First-principles data

Measurements on YIr2Si2 (P4/nmm) find a superconducting temperature of 2.52 K (by heat capacity, on a polycrystal). With isotropic Eliashberg theory in r²SCAN, we obtain for YIr2Si2 [I4/mmm] an isotropic Eliashberg Tc (r2SCAN) of 0.0 K.

Calculations on D022 HfGa3 [I4/mmm] with isotropic Eliashberg theory in r²SCAN yield an isotropic Eliashberg Tc (r2SCAN) of 0.0 K.

Calculations on ScCuBe₂ [R3̄m] with isotropic Eliashberg theory in r²SCAN yield an isotropic Eliashberg Tc (r2SCAN) of 1.0 K.

Calculations on SrSn₃ [P4mm] with isotropic Eliashberg theory in r²SCAN yield an isotropic Eliashberg Tc (r2SCAN) of 2.2 K.

With isotropic Eliashberg theory in r²SCAN, we obtain for LaTh₂ [I4/mmm] an isotropic Eliashberg Tc (r2SCAN) of 9.6 K.

Measurements on Th2Ag (I4/mcm) find a superconducting temperature of 2.26 K. Calculations on Th2Ag [I4/mcm] with isotropic Eliashberg theory in r²SCAN yield an isotropic Eliashberg Tc (r2SCAN) of 3.9 K.

In the lab, CuCo2S4 (Fd-3m) shows a superconducting temperature of 4.2 K (by resistivity, susceptibility and heat capacity, on a polycrystal). Calculations on CuCo2S4 [Fd-3m] with isotropic Eliashberg theory in r²SCAN yield an isotropic Eliashberg Tc (r2SCAN) of 2.1 K.

With isotropic Eliashberg theory in r²SCAN, we obtain for Sc₂MoB₆ [P6/mmm] an isotropic Eliashberg Tc (r2SCAN) of 0.0 K.

With isotropic Eliashberg theory in r²SCAN, we obtain for Zr₂Ta₃Al [R3̄c] an isotropic Eliashberg Tc (r2SCAN) of 5.2 K.

Calculations on NaCaCu₂P₂ [P3̄m1] with isotropic Eliashberg theory in r²SCAN yield an isotropic Eliashberg Tc (r2SCAN) of 0.0 K.

With isotropic Eliashberg theory in r²SCAN, we obtain for TiNb₄In [Cmmm] an isotropic Eliashberg Tc (r2SCAN) of 4.7 K.

Calculations on ZrTi₂Tc₂ [I4/mmm] with isotropic Eliashberg theory in r²SCAN yield an isotropic Eliashberg Tc (r2SCAN) of 2.2 K.

With isotropic Eliashberg theory in r²SCAN, we obtain for NbZnAl2 [I4/mmm] an isotropic Eliashberg Tc (r2SCAN) of 0.0 K.

With isotropic Eliashberg theory in r²SCAN, we obtain for PbThSe [P4/nmm] an isotropic Eliashberg Tc (r2SCAN) of 0.0 K.

With isotropic Eliashberg theory in r²SCAN, we obtain for BaCu2 [P6/mmm] an isotropic Eliashberg Tc (r2SCAN) of 0.0 K.

Calculations on ScMo₂B₄ [Immm] with isotropic Eliashberg theory in r²SCAN yield an isotropic Eliashberg Tc (r2SCAN) of 0.7 K.

Calculations on PtCuBe₂ [I4/mmm] with isotropic Eliashberg theory in r²SCAN yield an isotropic Eliashberg Tc (r2SCAN) of 1.7 K.

With isotropic Eliashberg theory in r²SCAN, we obtain for PtHgCd [Pmmm] an isotropic Eliashberg Tc (r2SCAN) of 0.0 K.

Calculations on ReZn [P6̄m2] with isotropic Eliashberg theory in r²SCAN yield an isotropic Eliashberg Tc (r2SCAN) of 3.7 K.

With isotropic Eliashberg theory in r²SCAN, we obtain for RaNbO₃ [Pm3̄m] an isotropic Eliashberg Tc (r2SCAN) of 0.0 K.

Calculations on YC₄ [Cmcm] with isotropic Eliashberg theory in r²SCAN yield an isotropic Eliashberg Tc (r2SCAN) of 0.4 K.

Calculations on Li₃In [Fm3̄m] with isotropic Eliashberg theory in r²SCAN yield an isotropic Eliashberg Tc (r2SCAN) of 1.3 K.

In the lab, RhPb2 (I4/mcm) shows a superconducting temperature of 2.66 K (C16). Calculations on RhPb₂ [I4/mcm] with isotropic Eliashberg theory in r²SCAN yield an isotropic Eliashberg Tc (r2SCAN) of 1.2 K.

Calculations on Zr₂Nb₂MoAl [Cmcm] with isotropic Eliashberg theory in r²SCAN yield an isotropic Eliashberg Tc (r2SCAN) of 8.6 K.